PtNiGe2 in Pmc21; LDA; density of states within about 0.2 eV of the Fermi energy: 0.285 states/eV per atom
niobium monophosphide (NbP) in I4_1md; PBEsol; bulk modulus K: 203 GPa; vs experiment: bulk modulus 207 GPa (synchrotron XRD in a diamond anvil cell)
GaAlN2 in P3m1; PBEsol; Debye temperature (elastic): 725.6 K
wurtzite GaN in P63mc, +2% uniaxial strain along [1-100]; Stillinger-Weber (force field); total energy per atom referenced to zero strain: 4.011 meV per atom; uniaxial tensile stress (negative in compression): 5.646 GPa
ordered CdS0.5Se0.5 in P3m1; PBE; lowest zone-center optical phonon frequency (negative if imaginary): 35.69 cm^-1
cubic BaZrO3 in Pm-3m; r²SCAN; cell volume per atom: 15 Å³ per atom; vs experiment: volume 14.73 Å³/atom (diffraction)
MgLa2O4 in I4/mmm, +2.25% shear strain between [110] and [001]; PBEsol (remark: doubtful); hole effective mass m_h* harmonically averaged over directions: 1.689 mₑ
InGaAlAs3 in Imm2; HSE06@PBE; calculated lowest direct bandgap: 1.206 eV
CaMg2Bi2 in P-3m1, +3% uniaxial strain along [0001], other dimensions held; LDA; lowest zone-center optical phonon frequency (negative if imaginary): 58.98 cm^-1
HfZr2TiSe8 in P2/m; GFN1-xTB (tight binding); density of states within about 0.4 eV of the Fermi energy: 0.768 states/eV per atom
zirconium(IV) silicate (ZrSiO4) in Pmma; SCAN (remark: doubtful); hole effective mass m_h* harmonically averaged over directions: 1.556 mₑ
Hg2Sb2Te5 in P-3m1, +2% biaxial strain in the (0001) plane; PBE+D3(BJ); cell volume per atom: 30 Å³ per atom
Ba4HfZrTi2O12 in Amm2, +2% biaxial strain in the (100) plane; PBE (remark: doubtful); hole effective mass m_h* harmonically averaged over directions: 1.415 mₑ
phenacite-type trigermanium tetranitride; TASK; calculated E_g: 3.6 eV
SrHfTa2O8 in Cm, -0.75% biaxial strain in the (001) plane; PBEsol; lattice parameter a: 14.97 Å; lattice parameter b: 3.836 Å; unit cell dimension c: 5.586 Å; mass density: 7.870 g cm⁻³; average nearest-neighbor distance: 1.981 Å; minimum first-shell distance around O: 1.856 Å
Hf5Al2C3 in R-3m; PBE; cell volume per atom: 16 Å³ per atom
6H-carborundum in P6_3mc, started as P63mc (form 2); PET-OMAD-S (machine-learned potential); cell volume per atom: 10 Å³ per atom; vs experiment: volume 10.36 Å³/atom (6-layer polytype, diffraction)
Y3AlO6 in R3, -3.6% uniaxial strain along [11-20], other dimensions held; HSE06@PBE; calculated lowest direct bandgap: 6.797 eV
ordered Si0.5Ge2.5N4 in Pm; SevenNet-0 (machine-learned potential); ΔE_f: -0.3 eV per atom
Ca4ZnO5 in I4/mmm, -3% uniaxial strain along [001]; PBE; mean strain normal to the load axis: 0.841 %
ordered PbGe0.5Sn0.5 in R3m; PBE; ΔE_f: 0.2 eV per atom
HfRuCoNi in F-43m, on the lattice of TiRuCoNi; PBEsol; average nearest-neighbor distance: 2.529 Å; Hf-site bond length averaged over the 8 nearest neighbours: 2.529 Å
CaMgGe in F-43m; PBE+D3; hole effective mass m_h* harmonically averaged over directions: 1.013 mₑ; isotropic shear modulus μ (Hill approximation): 28.07 GPa; aggregate Young's modulus Y (VRH): 68.17 GPa; C11: 91.62 GPa; C12: 13.80 GPa
Li8Se3O in Pm-3m; PBE; ΔE_f: -1.3 eV per atom